FrTlCl3 (francium thallium chloride) in Fm-3m, (110) surface plane, film thickness 15.6 Å / HSE / electron affinity (EA): 4.4 eV
ScBiSe3 (scandium bismuth selenide) in P21/m, (010) surface plane, film thickness 3.9 Å / HSE / electron affinity (EA): 3.7 eV
Nb3TeCl7, neutral missing Cl atom (V_{Cl}) (site 3 of 3) in a sheet, supercell size: 33 atoms / HSE (remark: doubtful) / electron affinity (EA): 4.5 eV
4H-silver(I) iodide in P63mc, 2D sheet, 4L / HSE06+D3 / electron affinity (EA): 3.6 eV
Zn4BeS3Te2(11-20) surface in R3m, film thickness 3.9 Å / LDA / electron affinity (EA): 3.4 eV
tetragonal barium dioxide(100) surface in I4/mmm, film thickness 20.8 Å / LDA / electron affinity (EA): 2.1 eV
Tl2HfSe3 in P21/m, sheet, 2 layers / r2SCAN+rVV10 / electron affinity (EA): 3.2 eV
PtSSe in P-3m1, 2D sheet, number of layers: 1 / rev-vdW-DF2 (remark: doubtful) / electron affinity (EA): 5.0 eV
MnSn2O2Cl2 in C2/m, sheet, 1 layer / LDA (remark: not the ground state) / electron affinity (EA): 4.1 eV
BaIn2Te4 (barium indium telluride) in P4/nbm, (101) surface plane, film thickness 13.6 Å / vdW-DF3-opt2 / electron affinity (EA): 4.4 eV
Ba6PtS5 (barium platinum sulfide) in C2/m, (010) surface plane, film thickness 20.1 Å / GGA-PBEsol / electron affinity (EA): 2.2 eV
Ga2PAs, (010)-oriented slab, ~14 Å thick ({11-20} of the parent hexagonal lattice), outermost As replaced by Sb / HISS / electron affinity (EA): 4.1 eV
Al2GaAsSb2(100) surface in I-4m2, film thickness 8.5 Å / TASK / electron affinity (EA): 3.6 eV
wolframite indium orthotantalate(001) surface in P2/c, film thickness 10.3 Å / LDA / electron affinity (EA): 4.4 eV
Ga3InSe3S, neutral missing Se atom (V_{Se}) (next to 3 Ga) in a sheet, supercell size: 48 atoms / r2SCAN+D3(BJ) (remark: doubtful) / electron affinity (EA): 4.4 eV
Mg2SeTe(11-20) surface in R3m, film thickness 15.3 Å / HSE12 / electron affinity (EA): 3.1 eV
CdBr2 in P63mc, sheet, 4 layers / LDA / electron affinity (EA): 4.6 eV
Ag2GeSTe2(010) surface in Cmc21, film thickness 3.6 Å / GGA-PBEsol / electron affinity (EA): 3.9 eV
GeS (germanium(II) sulfide) in R3m, (11-20) surface plane, film thickness 9.4 Å / GGA-PBEsol / electron affinity (EA): 4.0 eV; vs measured: GeS (Pnma): electron affinity = 4.11 eV (photoemission ionisation energy minus band gap)
Na2Li2SrP2 (sodium lithium strontium phosphide) in R-3m, (11-20) surface plane, film thickness 4.4 Å / r2SCAN+D3(BJ)-ATM / electron affinity (EA): 2.1 eV
Pb3TeO4I2 in Amm2, (010) surface, 8.6 Å film / r²SCAN / electron affinity (EA): 4.7 eV
ZrSeTe in Cm, 2D sheet, number of layers: 1 / r2SCAN+rVV10 / electron affinity (EA): 5.0 eV
Na2Li2HfO4 (sodium lithium hafnium oxide) in C2/m, (001) surface plane, film thickness 6.1 Å / r²SCAN (remark: doubtful: two programs disagree under PBEsol) / electron affinity (EA): 0.9 eV
γ-indium(II) selenide in R3m, 2D sheet, number of layers: 1 / LDA / electron affinity (EA): 4.7 eV; vs measured: InSe (layered, R3m): electron affinity = 4.45 eV (few layers)